DFT results

| crystal | symmetry | theory | remark | E_f [eV atom⁻¹] | lab value |
|---|---|---|---|---|---|
| HgBiOTe | C2, no. 5 | AM05 | doubtful: it includes the strain energy of another functional's geometry | -0.52 | - |
| AgCu₂Ga | P6̄m2, no. 187 | r²SCAN | - | 0.04 | - |
| LaPtCu₄ | P6̄m2, no. 187 | SCAN | - | -0.43 | - |
| CdZn2In2O6 | R3m | r²SCAN+D3(BJ)-ATM | - | -1.58 | - |
| hR24-WB₃ | - | RPA@r²SCAN | - | -0.28 | - |
| rhombohedral LaFeO3 | R-3c | PBEsol | doubtful | -2.48 | LaFeO3 (Pnma): formation enthalpy = -1374 kJ/mol (298 K) |
| Ga₃Al₃P₂As₄ | P3m1, no. 156 | r²SCAN+D3(BJ) | doubtful: it includes the strain energy of another functional's geometry | -0.54 | - |
| InAlBSb₃ | Cm, no. 8 | MS-B86bl | doubtful: it includes the strain energy of another functional's geometry | 0.15 | - |